Compound, Symmetry, Case, Theory, Remark, Result, experimental value
"Si(100)-(2×1) with two H per dimer, one on each dimer atom", -, "Hf(NO3)4 adsorbed, slab cell with a surface area of 1.18 nm²", rev-vdW-DF2//r²SCAN+rVV10, "not checked against measurements; a lower, reacted state exists", non-dissociative adsorption energy (negative if bound) -0.48 eV, -
bare α-Al2O3(0001), -, "Si atom (in Cl5Si2; bonded to 3 Cl and Si) of reacted Si2Cl6 (split into Cl5Si2 (on Al and O) and Cl (on Al)), coverage 0.73 per nm²", PBEsol ΔSCF on r²SCAN+rVV10 geometries, not checked against measurements; other products may be lower, ΔEB(Si 2p3/2) relative to Si coordinated by 3 Cl and one Si in Si₂Cl₆ gas -1.77 eV, -
OsAl, "Pm3̄m, #221", r2SCAN-optimized geometry, r²SCAN + Boltzmann transport with a constant mean free path, this method missed its lab check, apparent carrier concentration from the magnitude of the mean Hall coefficient at 295 K 4.72 ×10²² cm⁻³; Hall mobility per nanometre of carrier mean free path (T = 295 K) 2.37 cm²/Vs, -
amorphous InGaZnO4 of low density (4.75 g/cm³), -, "O atom (bonded to 2 In and 1 Zn at 1.89 to 2.10 Å), defect-free, quenched sample 2", LAK on r²SCAN geometries, such values missed their lab check; a learned potential made the glass, ¹⁷O quadrupole coupling C_Q (eQV_zz/h) 2.69 MHz, -
SiC, "F4̄3m, #216", fully relaxed (111)[112̄] shear deformation, r²SCAN, -, Cauchy shear stress at 21% shear strain 23.8 GPa; Cauchy shear stress at 24.5% shear strain 26.1 GPa; Cauchy shear stress at 28% shear strain 28.0 GPa; Cauchy shear stress at 31.5% shear strain 29.7 GPa; Cauchy shear stress at 35% shear strain 31.1 GPa; Cauchy shear stress at 38.5% shear strain 32.2 GPa, -
PdSn, Pnma, "r2SCAN structure, axes b < a < c", PBEsol + Boltzmann transport with a constant mean free path, the same calculation in r2SCAN missed its lab check; a component's sign depends on the scattering that is assumed, "ordinary Hall coefficient for B ∥ a and ωcτ ≪ 1 at 295 K (RH < 0 for electrons) 0.211 ×10⁻¹⁰ m³/C; normal Hall coefficient at 295 K (low field along b, negative for n-type conduction) -4.43 ×10⁻¹⁰ m³/C; RH (ordinary, B → 0, B ∥ c, T = 295 K, negative if electron-like) -0.309 ×10⁻¹⁰ m³/C; ordinary ⟨RH⟩ (295 K, B → 0, orientation average) -1.51 ×10⁻¹⁰ m³/C", -
a-HfO₂ (initially 6.7 OH/nm²) with 5.0 OH/nm² replaced by Br, -, A = 1.20 nm² per surface cell, r²SCAN+rVV10, "a rebuilt layer, which a real surface needn't reach; one patch of a glass that a learned potential made", "mean QTAIM (Bader) atomic charge in the starting surface, surface Hf subsequently bonded to 1 added Br 2.70 e; mean net atomic charge (Bader) after modification, surface Hf with 1 added Br neighbours 2.65 e; average initial length of the Hf–O back bonds left unbroken by the modification, for surface Hf atoms that bond to 1 added Br 2.117 angstrom; mean interatomic distance along intact Hf–O back bonds in the modified surface, for surface Hf binding 1 added Br 2.121 angstrom", -
amorphous InZnO_x (In/Zn = 1/3), -, "In atom (bonded to 4 O; to 5 O without the defect; 2.62 Å from the defect) at an O vacancy (charge +2; the missing O was bonded to 1 In and 3 Zn; nearest metals Zn at 1.9 Å, In at 2.6 Å, Zn at 2.7 Å, Zn at 2.7 Å and Zn at 3.1 Å)", r²SCAN, "not checked against measurements; a learned potential made the glass; without the cell's charged background, about 0.2 eV higher per unit of positive charge; with the core hole its sign may differ", "In 1s binding energy shift without final-state effects, relative to the In average in the defect-free film 0.29 eV; defect-induced initial-state shift in the In 1s binding energy of the same atom 0.30 eV", -
TaSi₂, "P6₂22, #180", 0.2 at.% Ta-rich, PBEsol + dilute-defect thermodynamics, the same calculation in r2SCAN missed its lab check on diffusion in compounds; a lower path may exist, "effective activation energy for Ta-vacancy-mediated diffusion in the basal plane at 300 °C (formation + migration) 9.28 eV; apparent basal-plane diffusion activation energy at 300 °C, Si antisite–vacancy complex mechanism, formation plus migration 14.89 eV; effective Ea of diffusion by the divacancy mechanism at 300 °C, basal plane, sum of formation and migration energies 7.93 eV; effective activation energy for Ta interstitial-mediated diffusion in the basal plane at 300 °C (formation + migration) 5.72 eV", -
β-Si₃N₄, "P6₃/m, #176", "Sc_{Si} center, defects of charge -1 at 1×10²⁰ cm⁻³, no scattering by free electrons or holes, mean over crystal directions", r²SCAN + T-matrix and Boltzmann transport, this method missed its lab check on dopants that give free carriers; this method makes the pure crystal's conductivity far too high, phonon thermal conductivity at room temperature with the defect's mass mismatch but unchanged force constants 176 W/(m K), -
the gas-phase ion-pair formation e⁻ + Sn(SiH3)2 → Sn(SiH3)⁺ + SiH3⁻ + e⁻, -, -, r²SCAN-D4//ωB97X-D3(BJ), not checked against measurements, thermodynamic threshold energy at 0 K 8.08 eV, -
"SiO₂(101) (α-cristobalite, single SiOH: 4.9 nm⁻²)", -, "surface O atom (bonded to H and Si, and to Zr of the adsorbate; level with the adsorbate-free surface's top heavy atom) beside the adsorbed product of the step O-Zr(NMe2)3* → O-ZrH(NMe2)2* + MeN=CH2 (earlier: Zr(NMe2)4 binds at O-H and loses NMe2 as HNMe2), surface coverage 0.61 nm⁻²", HSE06 ΔSCF on r²SCAN+rVV10 geometries, "its lab check passed, but had no case like this; the product may have lower forms", O 1s core-electron binding energy (CEBE) from the adsorbate-free substrate's vacuum level on a scale anchored to one measured line 539.07 eV; XPS chemical shift of O 1s from the substrate component 1.12 eV, -
α′-Ag₃In, "Pm3̄m, #221", -, GGA-PBEsol, -, lattice constant a 4.1392 angstrom, a = 4.144 Å (diffraction)
SiHF adsorbed on Si-terminated ZrSi2(021) (axes c < a < b), -, -, rev-vdW-DF2, this method missed its lab check, "E_form (ref. HF(g), SiH₄(g), H₂(g)) -1.88 eV", -
a regular O atom near the interface of amorphous HfO2 on amorphous In3GaZn2O8, -, "6.4 Å into the amorphous In3GaZn2O8 from interface 1, total charge +1, reaction: O-H → H on another O, sought towards the channel's middle", HSE, one path at one site in one model; an end point may not be fully relaxed; may include a change elsewhere in the stack; not checked against measurements, "forward reaction barrier 0.36 eV; activation energy for the reverse reaction, Ea,r 0.02 eV; reaction energy, ΔE 0.34 eV", -
gas-phase reaction Ir(EtCp)(CO)2 + H2 → IrH(CO)2 + EtCpH, -, -, CCSD(T)//PBE0-D3(BJ), not checked against measurements; the saddle lies below the separated products; oxidative addition wasn't searched, "Δ‡H (one step, 298 K, from separated reactants) 160.9 kJ/mol", -
amorphous GaZnO_x (Ga/Zn = 5/1), -, "O atom (bonded to 1 Ga and 2 Zn; 2.69 Å from the defect) at an O vacancy holding one H (charge -1; as H on metal; the missing O was bonded to 3 Ga; nearest metals Ga at 1.5 Å, Ga at 1.7 Å, Ga at 2.1 Å, Ga at 3.2 Å and Ga at 3.4 Å)", LAK on r²SCAN geometries, "such values missed their lab check; a learned potential made the glass; metals trap two of the electrons, and in HSE06 such forms are almost never as stable as charge +1", ¹⁷O quadrupole coupling C_Q (eQV_zz/h) 4.45 MHz, -
isolated Te⁰–Hf⁰ atom pair, -, "lowest-energy state found, with respect to the isolated atoms", scalar-relativistic CCSD(T), "not checked against measurements; lacks spin-orbit coupling, which matters here", interatomic potential at 1.8 Å 8.477 eV; interatomic potential at 2 Å 0.506 eV; interatomic potential at 2.2 Å -3.050 eV; interatomic potential at 2.4 Å -4.301 eV, -
reaction AlH(SH)(g) → Al(SH)(g) + H(g), -, -, ωB97M-V//ωB97X-D3(BJ), not checked against measurements, "bond strength (BDE, 0 K) 1.63 eV", -
"O-substituted GaN (P63mc, N-site dopant fraction 2.08%, dopant density 9.2×10²⁰ cm⁻³)", -, "neutral dopants on a regular lattice, r2SCAN cell of the dopant-free crystal, SOC off", r²SCAN, not checked against measurements, "Fermi level referenced to the CBM in the charged, jellium-compensated undoped cell with as many conduction electrons 1.177 eV", -
adsorbed Al(C₂H₅)₂Cl on Al-terminated Al₃Ti(110), -, -, detailed balance with unit sticking on optB88-vdW//rev-vdW-DF2, "the same calculation in rev-vdW-DF2 missed its lab check on binding energies; some starts fell apart, so it may be short-lived", log10 of the rate constant for desorption in s⁻¹ at 200 °C 4.5; log10 of the rate constant for desorption in s⁻¹ at 300 °C 6.7; log10 of the rate constant for desorption in s⁻¹ at 400 °C 8.3, -
sinoite (Si₂N₂O), -, "v_{O} center, charge +1, spin 1/2, about Cs symmetry, nucleus: Si with 1 O at 1.62 Å and 3 N at 1.71 to 1.75 Å, 3.0 Å from the atom with the most spin, mean of 2 alike", r²SCAN on HSE06 geometries, this charge is never the stable one, ∫(ρ↑ − ρ↓) dV over the atom's Voronoi cell 0.005 electrons, -
Ru(0001) with a quarter monolayer of atomic oxygen adsorbed at hcp hollows in a (2×2) arrangement, -, "C atom (bonded to O and 2 C; one of 2 alike) of intact adsorbed acetylacetone (enol), surface coverage 0.99 nm⁻²", PBEsol ΔSCF on r²SCAN+rVV10 geometries, "its lab check passed, but had no case like this", "C 1s BE (vs. EF, one-point calibration to experiment) 285.86 eV", -
Mo(CH2CHCH2)Cp(CO)2 adsorbed on Mo(110), -, -, optB88-vdW//rev-vdW-DF2, the same calculation in rev-vdW-DF2 missed its lab check on binding energies, "G_ads (harmonic), 10 Pa, 200 °C -3.39 eV; G_ads (harmonic), 10 Pa, 300 °C -3.05 eV; G_ads (harmonic), 10 Pa, 400 °C -2.72 eV", -
TiCl₃_ad → TiCl₂_ad + Cl_ad on Al-terminated γ-TiAl (110), -, -, harmonic transition-state theory on r²SCAN+rVV10//rev-vdW-DF2, the same calculation in rev-vdW-DF2 missed its lab check on barriers; the energy of spin polarization is rev-vdW-DF2's; the slab's lower magnetic state isn't used, "base-10 logarithm of the forward reaction rate constant in s⁻¹ at 200 °C 7.8; base-10 logarithm of the forward reaction rate constant in s⁻¹ at 300 °C 8.7; base-10 logarithm of the forward reaction rate constant in s⁻¹ at 400 °C 9.3; log10 of the reverse rate constant in s⁻¹ at 300 °C, per site at unit coverages 11.7", -
(0001)-oriented wurtzite ZnO with a hydroxyl-terminated surface carrying 5.6 bridged OH groups/nm², -, "reaction OH* + aniline → NHPh* + H2O, 1.08 nm² slab cell, gas phase at 10 Pa", transition-state theory on rev-vdW-DF2//r²SCAN+rVV10, this method missed its lab check on sticking probabilities; no saddle was found; the polar slab has an unscreened field, log10 of the reaction probability per surface collision at 250 °C -1.0, -
Pb₂ZrTiO₆, "R3m, #160", "In_{Pb} center, at the 3a Wyckoff position with 9 O nearest neighbours, average distance 2.77 Å", r²SCAN with HSE06 band edges, this method missed its lab check, maximum stable charge state 1 e; lowest stable defect charge state -1 e, -
hydrogen adatom on tungsten (110), -, -, RPBE, the same calculation in r2SCAN+rVV10 missed its lab check on barriers, Ea for hopping along the fast-diffusion direction 0.064 eV; activation energy for adatom hopping in the second easiest direction 0.234 eV, -
gaseous MoF5(SMe), -, -, PBE0-D3(BJ), -, "dipole moment μ 3.95 D; highest occupied molecular orbital eigenvalue, ε_HOMO -8.54 eV; computed HOMO-LUMO separation 3.86 eV; ZPE 135.1 kJ/mol; standard absolute molar entropy, 298 K 424 J/(mol K); harmonic wavenumber of the strongest infrared band 710 cm⁻¹", -
"hydroxylated (1̄11) surface of monoclinic ZrO₂, with 4.5 bridging OH groups per nm²", -, "reaction [C4H9O]* + Ru(tmm)(CO)3 → [C4H9O]Ru(tmm)(CO)2* + CO (Ru(tmm)(CO)3 = tricarbonyl(trimethylenemethane)ruthenium) at a full inhibitor layer of butanal (bound by butanal + H* → C4H9O*; 3.0 per nm²), less one molecule per cell,, slab cell with a surface area of 1.33 nm²", optB88-vdW//r²SCAN+rVV10, not checked against measurements; the separated products may be too high, "overall reaction energy, separated reactants to separated products 0.99 eV", -
rhombohedral YOF, R-3m, interstitial Na, r²SCAN, this charge state isn't settled, distance between Na and its nearest neighbor F in the -1 charge state 2.25 angstrom, -
reaction Ni(CH2CHCH2)(Cp)* + H* → Ni(CH2CHCH2)* + CpH* on Ni(111), -, -, harmonic transition-state theory on r²SCAN+rVV10//rev-vdW-DF2, "the same calculation in rev-vdW-DF2 missed its lab check on barriers; the path may rise further; a lower path, on which other bonds change too, may exist; only an estimate, as no saddle converged", "base-10 logarithm of the per-site forward rate constant in s⁻¹ at 200 °C and unit coverages 6.5; base-10 logarithm of the per-site forward rate constant in s⁻¹ at 300 °C and unit coverages 7.5; base-10 logarithm of the per-site forward rate constant in s⁻¹ at 400 °C and unit coverages 8.1; log10 of the reverse rate constant in s⁻¹ at 300 °C, per site at unit coverages 1.8", -